DFT results

| formula | symmetry | case | method | calculated band gap [eV] | measured |
|---|---|---|---|---|---|
| In3P2As | P3m1 | (11-20) surface plane, 6.4 Å film | B3LYP | 1.66 | - |
| ordered In0.5Al0.5P | Cm | - | GW (G0W0 from PBE) | 2.23 | In0.5Al0.5P (alloy, F-43m): smallest direct gap 2.61 eV (film, 6e+17 carriers per cm³, p-type cladding layer in laser structure, photoreflectance) |
| hafnium tin oxide HfSnO4 | Cmmm | (010) surface plane, 3.5 Å film | r2SCAN+rVV10 | 0.00 | - |
| In2PSb | P-4m2 | - | PBEsol0 | 0.96 | - |
| InGaSSe | R3m | - | optB86b-vdW | 0.71 | - |
| Pd3P2S8 | P-3m1 | sheet, 3 layers | HSE06@PBE | 2.63 | Pd3P2S8 (P-3m1): optical gap 2.57 eV (nanostructure, 2 layers, UV-Vis absorption onset) |
| strontium silicide SrSi2 | P-3m1 | - | GGA-PBE | 0.00 | SrSi2 (P4132): band gap 0.04 eV (infrared optical conductivity) |
| beta-Si3N4 | P63/m | (0001) surface, 7.3 Å film | GGA-PBE | 1.86 | bulk Si3N4 (amorphous): band gap 5.0 eV (stoichiometric) |
| hafnium tantalum silicide HfTaSi2 | R-3m | (11-20) surface plane, 5.5 Å film | GGA-PBE | 0.00 | - |
| yttrium oxide Y2O3 | R-3c | (0001) surface plane, 10.1 Å film | GGA-PBE | 2.28 | bulk Y2O3 (cubic, Ia-3): band gap 5.6 eV |
| ordered Mg0.5Zn0.5O | Pmc21 | (010) surface plane, 5.6 Å film | HSE06@PBE | 3.83 | Mg0.5Zn0.5O (alloy): band gap 4.5 eV (film) |
| InSbSTe2 | R3m | sheet, 1 layer | HSE06@PBE | 0.90 | - |
| ordered Sn0.25Si0.25Ge0.5 | I-42d | (110) surface plane, 6.3 Å film, hydrogen-capped | DFT-LDA | 1.19 | - |
| molybdenum vanadium silicide MoV4Si3 | I4/mcm | - | GGA-PBEsol | 0.00 | - |
| Ga2Al4AsP2Sb3 | Pm | - | HSE | 1.14 | - |
| CuCdHfSnO6 | R3 | - | HSE | 0.00 | - |